{"formula": "intermetallic CaYCu2Ga4", "sg": "Amm2", "xc": "r2SCAN", "volume [Å³ per atom]": 17.7}
{"formula": "PdBiSb", "sg": "F-43m", "xc": "r2SCAN+rVV10", "volume [Å³ per atom]": 24.7}
{"formula": "potassium gallium bromide KGa3Br8", "sg": "C2/m", "xc": "r2SCAN+rVV10", "volume [Å³ per atom]": 34.2}
{"formula": "intermetallic Ba6MgAu2", "sg": "Immm", "xc": "r2SCAN", "volume [Å³ per atom]": 44.0}
{"formula": "ordered K1.5Na0.5SeO3", "sg": "P-3m1", "xc": "r2SCAN", "volume [Å³ per atom]": 17.5}
{"formula": "intermetallic CrAu3", "sg": "Pmmn", "xc": "r2SCAN", "volume [Å³ per atom]": 17.0}
{"formula": "BF3H2O", "sg": "P2_1/c", "xc": "r2SCAN+rVV10", "volume [Å³ per atom]": 9.2}
{"formula": "potassium silver manganese chloride K2AgMnCl5", "sg": "Cmc2_1", "xc": "r2SCAN+U+rVV10", "volume [Å³ per atom]": 25.0}
{"formula": "Ca6IrAg5", "sg": "Cmmm", "xc": "r2SCAN", "volume [Å³ per atom]": 23.9}
{"formula": "AlCuIrMg3Y3", "sg": "P-6", "xc": "r2SCAN", "volume [Å³ per atom]": 22.0}
{"formula": "W3Ni2N", "sg": "P4132", "xc": "r2SCAN", "volume [Å³ per atom]": 12.1}
{"formula": "CrH2O10P3", "sg": "P2_1/c", "xc": "r2SCAN+U", "volume [Å³ per atom]": 11.4}
{"formula": "α-sodium disilicate", "xc": "r2SCAN", "volume [Å³ per atom]": 13.4, "lab value": "Na2Si2O5 (P21/c): volume 12.80 Å³/atom (diffraction)"}
{"formula": "intermetallic Ir6Ga5Al", "sg": "Immm", "xc": "r2SCAN", "volume [Å³ per atom]": 13.8}
{"formula": "Ca6MgGa5", "sg": "Cmmm", "xc": "r2SCAN", "volume [Å³ per atom]": 25.1}
{"formula": "cesium rubidium neptunium sulfide CsRb2Np3S8", "sg": "R3m", "xc": "r2SCAN+rVV10", "volume [Å³ per atom]": 33.1}
{"formula": "N2Na2Si", "sg": "Pbcn", "xc": "r2SCAN", "volume [Å³ per atom]": 12.4}
{"formula": "iron nickel arsenide FeNiAs", "sg": "P4/nmm", "xc": "r2SCAN", "volume [Å³ per atom]": 12.9}
{"formula": "CsCeTe2", "sg": "P63/mmc", "xc": "r2SCAN+rVV10", "volume [Å³ per atom]": 42.0}
{"formula": "LaAc2NpO8", "sg": "P2/m", "xc": "r2SCAN", "volume [Å³ per atom]": 15.5}
{"formula": "YRh2Ir3", "sg": "P6/mmm", "xc": "r2SCAN", "volume [Å³ per atom]": 16.9}
{"formula": "Al2O18Se6Sr3", "sg": "R-3c", "xc": "r2SCAN", "volume [Å³ per atom]": 14.5}
{"formula": "cesium potassium tungsten fluoride CsKWF6", "sg": "P-31c", "xc": "r2SCAN+U", "volume [Å³ per atom]": 22.8}
{"formula": "intermetallic In6Ga5Sn", "sg": "C2/m", "xc": "r2SCAN", "volume [Å³ per atom]": 23.5}
{"formula": "GaGeMoO6", "sg": "P4_2nm", "xc": "r2SCAN+U", "volume [Å³ per atom]": 10.1}
{"formula": "strontium selenide SrSe2", "sg": "Pnma", "xc": "r2SCAN+rVV10", "volume [Å³ per atom]": 26.0}
{"formula": "Ba3Mg2Au4Zn2", "sg": "P-3m1", "xc": "r2SCAN", "volume [Å³ per atom]": 28.0}
{"formula": "yttrium gallium germanide Y12Ga9Ge11", "sg": "Amm2", "xc": "r2SCAN", "volume [Å³ per atom]": 20.8}
{"formula": "CuAl2CrTi2S8", "sg": "Cm", "xc": "r2SCAN", "volume [Å³ per atom]": 17.9}
{"formula": "intermetallic Sr2MgAu4Sn3", "sg": "P-4m2", "xc": "r2SCAN", "volume [Å³ per atom]": 24.6}
{"formula": "intermetallic ZrNb5Ru6", "sg": "P2/m", "xc": "r2SCAN", "volume [Å³ per atom]": 16.0}
{"formula": "C14H18O12S2Zn", "sg": "P-1", "xc": "r2SCAN+rVV10", "volume [Å³ per atom]": 9.1, "lab value": "volume 9.61 Å³/atom (295 K, diffraction)"}